Computed values

Pt$_{3}$Pd$_{2}$Ni$_{3}$Si$_{4}$ (No. 6), +0.5% uniaxial strain along [001] by PBE -> lattice constant a 6.294 Å, lattice constant b 3.581 Å, lattice constant c 7.216 Å, density 11.09 g/cm³, mean distance to the nearest neighbour 2.348 Å, shortest distance from Si to its first shell of neighbours 2.212 Å
ordered Cs$_{0.5}$Rb$_{0.5}$GeBr$_{3}$ (No. 6) by r2SCAN -> lattice constant a 6.274 Å, lattice constant b 7.526 Å, lattice constant c 8.279 Å, density 3.729 g/cm³, mean distance to the nearest neighbour 2.715 Å, β of the conventional cell 106.2 °
CoPd (Pmm2), no spin by PBEsol -> lattice constant a 2.616 Å, lattice constant b 4.242 Å, lattice constant c 8.925 Å, density 11.09 g/cm³, mean distance to the nearest neighbour 2.505 Å
delafossite LaCuO$_{2}$ (No. 166) by PBE -> lattice constant a 3.866 Å, lattice constant c 17.03 Å, density 5.298 g/cm³, mean distance to the nearest neighbour 1.975 Å, shortest distance from O to its first shell of neighbours 1.815 Å, longest distance from O to its first shell of neighbours 1.815 Å; vs experimental value: a = 3.83, c = 17.1 Å (diffraction)
Pt$_{3}$NiTe$_{4}$ (No. 160) by rev-vdW-DF2 -> lattice constant a 3.945 Å, lattice constant c 39.80 Å, density 10.72 g/cm³, mean distance to the nearest neighbour 2.590 Å
ordered Mg$_{0.75}$Zn$_{0.25}$O (No. 166) by LDA -> lattice constant a 2.956 Å, lattice constant c 28.86 Å, density 4.615 g/cm³, mean distance to the nearest neighbour 2.081 Å, shortest distance from Zn to another atom 2.109 Å
TaRu$_{2}$Al (No. 123) by PBE -> lattice constant a 3.117 Å, lattice constant c 6.094 Å, density 11.50 g/cm³, mean distance to the nearest neighbour 2.671 Å, shortest distance from Ru to its first shell of neighbours 2.662 Å, longest distance from Ru to its first shell of neighbours 3.117 Å
KLaIrO$_{4}$ (No. 107) by PBEsol -> lattice constant a 3.905 Å, lattice constant c 12.51 Å, density 7.557 g/cm³, mean distance to the nearest neighbour 2.105 Å, shortest distance from Ir to its first shell of neighbours 1.973 Å, longest distance from Ir to its first shell of neighbours 2.054 Å
CoCu (No. 187) by PBEsol -> lattice constant a 2.457 Å, lattice constant c 4.162 Å, density 9.344 g/cm³, mean distance to the nearest neighbour 2.457 Å, shortest distance from Co to its first shell of neighbours 2.457 Å, longest distance from Co to its first shell of neighbours 2.518 Å
BaSnHf$_{2}$O$_{6}$ (No. 25), -0.8% biaxial strain in the (001) plane by r2SCAN -> lattice constant a 4.111 Å, lattice constant b 8.219 Å, lattice constant c 4.194 Å, density 8.309 g/cm³, mean distance to the nearest neighbour 2.144 Å, shortest distance from O to its first shell of neighbours 1.991 Å
ZnPdO$_{2}$ (No. 53) by PBE -> lattice constant a 5.374 Å, lattice constant b 4.292 Å, lattice constant c 4.361 Å, density 6.728 g/cm³, mean distance to the nearest neighbour 2.034 Å, shortest distance from Zn to its first shell of neighbours 2.041 Å
WO2Cl (P4/mmm), +0.8% biaxial strain in the (001) plane by LDA (remark: doubtful) -> lattice constant a 3.776 Å
rutile hafnium(IV) oxide, +3% uniaxial strain along [110] by PBEsol -> lattice constant a 4.907 Å, lattice constant c 3.180 Å, density 9.131 g/cm³, mean distance to the nearest neighbour 2.086 Å, shortest distance from Hf to its first shell of neighbours 2.075 Å, longest distance from Hf to its first shell of neighbours 2.143 Å; vs experimental value: unstrained HfO2 (tetragonal, P42/nmc): density 10.01 g/cm³ (theoretical density)
SrI2 (Pnma), +1.5% uniaxial strain along [100] by PBE -> lattice constant a 12.76 Å, lattice constant b 5.011 Å, lattice constant c 8.496 Å, density 4.174 g/cm³, mean distance to the nearest neighbour 3.350 Å, shortest distance from Sr to its first shell of neighbours 3.326 Å; vs experimental value: SrI2 (Pnma): a = 12.328, b = 4.92, c = 8.384 Å (diffraction, on the paper's own axes); unstrained SrI2 (Pbca): density 4549 kg/m³, or 4.549 g/cm³ (298 K)
Cd3Se2Te (P3m1), +0.75% uniaxial strain along [0001] by PBEsol -> lattice constant a 4.392 Å, lattice constant c 10.87 Å, density 5.699 g/cm³, mean distance to the nearest neighbour 2.667 Å, shortest distance from Se to its first shell of neighbours 2.634 Å, longest distance from Se to its first shell of neighbours 2.670 Å
Gd2Pt3Ga10 (P4/mbm) by PBE+U -> lattice constant a 8.979 Å, lattice constant c 6.807 Å
InSb (P4/mmm), at 1 GPa by PBEsol -> lattice constant a 3.040 Å, lattice constant c 5.961 Å, density 7.131 g/cm³, mean distance to the nearest neighbour 2.981 Å, shortest distance from In to its first shell of neighbours 2.981 Å, longest distance from In to its first shell of neighbours 3.040 Å; vs experimental value: InSb (zincblende, F-43m) at ambient pressure: density 5780 kg/m³ (298 K)
ordered ZnZr$_{0.5}$Ti$_{0.5}$O$_{3}$ (No. 12), -1% biaxial strain in the (001) plane by PBE -> lattice constant a 12.57 Å, lattice constant b 3.135 Å, lattice constant c 6.749 Å, density 4.798 g/cm³, mean distance to the nearest neighbour 1.956 Å, shortest distance from O to its first shell of neighbours 1.900 Å
Li2TaNbO6 (C2), +2% uniaxial strain along [001] by PBEsol -> lattice constant a 5.047 Å, lattice constant b 9.588 Å, lattice constant c 5.144 Å, density 5.242 g/cm³, mean distance to the nearest neighbour 1.977 Å, shortest distance from O to its first shell of neighbours 1.952 Å
Cd3HgS4 (P3m1) by r2SCAN -> lattice constant a 4.177 Å, lattice constant c 13.58 Å, density 5.390 g/cm³, mean distance to the nearest neighbour 2.551 Å, shortest distance from Hg to its first shell of neighbours 2.564 Å, longest distance from Hg to its first shell of neighbours 2.572 Å
arsenopyrite iron arsenide sulfide, -1% biaxial strain in the (100) plane by LDA -> lattice constant a 5.641 Å, lattice constant b 5.504 Å, lattice constant c 5.597 Å, density 6.713 g/cm³, mean distance to the nearest neighbour 2.201 Å, shortest distance from As to its first shell of neighbours 2.313 Å; vs experimental value: FeAsS (P21/c): a = 5.761, b = 5.684, c = 5.767 Å (single crystal, 298 K, single-crystal X-ray diffraction, on the paper's own axes); unstrained FeAsS (arsenopyrite, P21/c): density 6 g/cm³ (given as specific gravity)
perovskite sodium trifluorozincate by r2SCAN -> lattice constant a 5.591 Å, lattice constant b 7.707 Å, lattice constant c 5.356 Å, density 4.184 g/cm³, mean distance to the nearest neighbour 2.074 Å; vs experimental value: a = 5.579, b = 7.765, c = 5.409 Å (293 K, diffraction, on the paper's own axes)
CdZn$_{5}$O$_{6}$ (No. 156) by PBE -> lattice constant a 3.331 Å, lattice constant c 16.36 Å, density 5.653 g/cm³, mean distance to the nearest neighbour 2.013 Å, shortest distance from Zn to its first shell of neighbours 1.978 Å, longest distance from Zn to its first shell of neighbours 2.023 Å
Ge2Sb4Se3Te5 (R3m), +2.25% biaxial strain in the (0001) plane by rev-vdW-DF2 -> lattice constant a 4.282 Å, lattice constant c 78.53 Å, density 6.021 g/cm³, mean distance to the nearest neighbour 2.941 Å, shortest distance from Ge to its first shell of neighbours 2.742 Å, longest distance from Ge to its first shell of neighbours 2.859 Å